## WSeTe (P-3m1), sheet, 1L nanosheet
HSE06@PBE results
remark: doubtful
IP: 5.4 eV

## BiSbSTe2 (R3m), sheet, 1 layer
DFT-LDA results
remark: doubtful
IP: 5.2 eV

## PbCdSeTe (R3m), (11-20)-oriented surface, 4.3 Å thin film
DFT (PBEsol) results
IP: 5.1 eV

## titania (Pnma), (001)-oriented surface, 13.5 Å thin film
DFT (PBEsol) results
IP: 6.6 eV
lab value: TiO2 (P42/mnm): ionisation energy 7.36 eV (single crystal, (001) face, photoelectron spectroscopy)

## NaInTe2 (I4/mcm), (101)-oriented surface, 10.8 Å thin film
PBEsol+D3(BJ) results
IP: 4.8 eV

## Na2HCl (R-3m), (11-20)-oriented surface, 3.7 Å thin film
HSE06@PBE results
IP: 5.6 eV

## AlBN2 (Cm), (010)-oriented surface, 8.2 Å thin film
HSE06@PBE results
IP: 5.6 eV

## beta-GaSe (P63/mmc), sheet, 1 layer
DFT-LDA results
IP: 5.9 eV
lab value: GaSe (P-6m2): ionisation energy 5.4 eV (ultraviolet photoemission in ultrahigh vacuum)

## antimony(III) telluride (R-3m), sheet, 1L nanosheet
PBEsol+D3(BJ) results
IP: 4.8 eV

## 3R-MoS2 (R3m), sheet, 2 layers
DFT (PBE) results
remark: doubtful
IP: 5.4 eV
lab value: MoS2 (2H monolayer, P63/mmc): ionisation energy 6.02 eV (monolayer, UPS)

## BiSbIBr5, sheet
DFT (PBE) results
remark: doubtful
IP: 6.8 eV

## BaSe2 (C2/c), (010) surface, 4.8 Å film
HSE06@PBE results
IP: 5.8 eV

## thortveitite-type indium germanate, (110)-oriented surface, 15.9 Å thin film
DFT-LDA results
IP: 7.5 eV

## calcium molybdate (I41/a), (001)-oriented surface, 13.8 Å thin film
DFT-LDA results
IP: 7.6 eV

## GeBiSbTe4, sheet
BLYP results
remark: doubtful
IP: 4.4 eV

## indium(III) antimonide, (110) film, ~9 Å thick
HSE06 hybrid DFT results
IP: 5.0 eV